MACE-MPA-0 (machine-learned potential) gives Ta3Nb4C2N5 (R3m, No. 160) (remark: without LO-TO splitting) a top zone-centre optical mode of 569 cm-1.
rVV10 gives C3H5ClN2Se (P21/c, No. 14) (remark: without LO-TO splitting) a top zone-centre optical mode of 3212 cm-1.
PBEsol gives intermetallic Y2W (I4/mmm, No. 139) (under 2 GPa pressure) (remark: without LO-TO splitting) a top zone-centre optical mode of 177 cm-1.
PBEsol gives intermetallic LaPd2Al2 (P4/nmm, No. 129) ((001) in-plane biaxial strain of +1%) (remark: without LO-TO splitting) a top zone-centre optical mode of 311 cm-1.
PET-OMat-S (machine-learned potential) gives the cobalt platinum iridium silicide Co2Pt5Ir3Si5 (R3m, No. 160) (remark: without LO-TO splitting) a top zone-centre optical mode of 376 cm-1.
PET-OMat-S (machine-learned potential) predicts that ZnPb4Te2Se3 (Cm, No. 8) (remark: without LO-TO splitting) has a top zone-centre optical mode of 160 cm-1.
r2SCAN+D3(BJ) gives AuHSe (P-1, No. 2) (remark: without LO-TO splitting) a top zone-centre optical mode of 4276 cm-1.
PBEsol gives Ir7Ni (Fm-3m) (remark: without LO-TO splitting) a top zone-centre optical mode of 219 cm-1.
r2SCAN gives TaCoIrNi (Pmmm) (remark: without LO-TO splitting) a top zone-centre optical mode of 255 cm-1.
PBEsol gives the molybdenum phosphide MoP (P63/mmc, No. 194) ((0001) in-plane biaxial strain of -2%) (remark: without LO-TO splitting) a top zone-centre optical mode of 472 cm-1. As measured, unstrained MoP (P-6m2) has a highest zone-centre phonon of 409 cm⁻¹ (single crystal, Raman at room temperature).
PET-MAD-S 1.6 (machine-learned potential) predicts that intermetallic Sc2AuIn3 (P3m1, No. 156) (remark: without LO-TO splitting) has a top zone-centre optical mode of 203 cm-1.
PET-OMat-S (machine-learned potential) gives the molybdenum palladium silicide MoPd3Si5 (P3m1, No. 156) (remark: without LO-TO splitting) a top zone-centre optical mode of 345 cm-1.
PBEsol predicts that Sr2CaMgCu4Sb4 (C2/m) (remark: without LO-TO splitting) has a top zone-centre optical mode of 219 cm-1.
PBEsol predicts that LaYSbBi (R3m, No. 160) (remark: without LO-TO splitting) has a top zone-centre optical mode of 163 cm-1.
PBEsol predicts that intermetallic Nb3Cr (P63/mmc, No. 194) (remark: without LO-TO splitting) has a top zone-centre optical mode of 372 cm-1.
SevenNet-l3i5 (machine-learned potential) predicts that the lead tin zinc telluride Pb2SnZnTe4 (C2/m, No. 12) (remark: without LO-TO splitting) has a top zone-centre optical mode of 114 cm-1.